Within r²SCAN, KMgAgTe2 in I-4m2 is found to have a calculated lowest direct band-gap energy E_dir of 2.035 eV.
Within r²SCAN+D3(BJ), ScHfTaO6 in #102 is found to have a calculated lowest direct band-gap energy E_dir of 4.039 eV.
Li2MgBr4 in #65 (+1.5% [100]/[001] shear strain) was studied in HSE06, where its calculated lowest direct band-gap energy E_dir equals 5.822 eV, its energy relative to the unstrained structure equals 0.146 meV atom⁻¹ and its σ_shear equals 0.131 GPa.
AlGeO3 in #162 (at 2.5 GPa) was studied in DD-r²SCANH, where its calculated lowest direct band-gap energy E_dir equals 6.681 eV.
Within MVS, Cd3MgS2Te2 in #156 (at 6 GPa) is found to have a calculated lowest direct band-gap energy E_dir of 1.348 eV.
Ra2YPO6 in #225 was studied in HSE06, where its calculated lowest direct band-gap energy E_dir equals 6.177 eV.
Experiment gives MoTe2 (P63/mmc) a smallest direct gap of 1.06 eV (roughly, as the A exciton's energy, at an unstated temperature, by spectroscopic ellipsometry, on exfoliated multilayer flakes). molybdenum ditelluride in #187 ((0001)-plane biaxial strain: +3%) was studied in rev-vdW-DF2, where its calculated lowest direct band-gap energy E_dir equals 0.853 eV.
Na5CuSb2 in R-3m was studied in HSE06, where its calculated lowest direct band-gap energy E_dir equals 1.390 eV.
LaSbS2F2 in #31 ((001)-plane biaxial strain: +2.25%) was studied in HSE06, where its calculated lowest direct band-gap energy E_dir equals 2.441 eV.
CdBe4S4Se in #160 was studied in HSE06, where its calculated lowest direct band-gap energy E_dir equals 1.796 eV.
In experiments on In0.5Ga0.5Sb (alloy, F-43m), the band gap is 0.34 eV and the hole mass is 0.28 m_e (polycrystal, 1.8e+19 carriers per cm³, 300 K, p-type, infrared reflectivity). ordered In0.5Ga0.5Sb in #8 was studied in HSE06, where its calculated lowest direct band-gap energy E_dir equals 0.323 eV and its orientationally averaged effective hole mass (harmonic average) equals 0.064 m₀.
As measured, YN (Fm-3m) has a smallest direct gap of 1.45 eV (powder, optical absorption edge). yttrium nitride in #194 was studied in HSE06, where its calculated lowest direct band-gap energy E_dir equals 1.963 eV.
Within HSE06, HgInAlTe4 in #82 is found to have a calculated lowest direct band-gap energy E_dir of 1.507 eV and an orientationally averaged effective hole mass (harmonic average) of 0.254 m₀.
Within rVV10, ordered TlI0.5Cl0.5 in #38 ((001)-plane biaxial strain: +1%) is found to have a calculated lowest direct band-gap energy E_dir of 1.540 eV.
Within HSE06, calcium tungstate in #88 (+1.5% strain applied along the [001] axis) is found to have a calculated lowest direct band-gap energy E_dir of 5.835 eV, an energy relative to the unstrained structure of 0.893 meV atom⁻¹ and an applied uniaxial stress (σ > 0 for tension) of 1.433 GPa.
Within DD-RSH-CAM, NaTlO in R-3m is found to have a calculated lowest direct band-gap energy E_dir of 2.775 eV.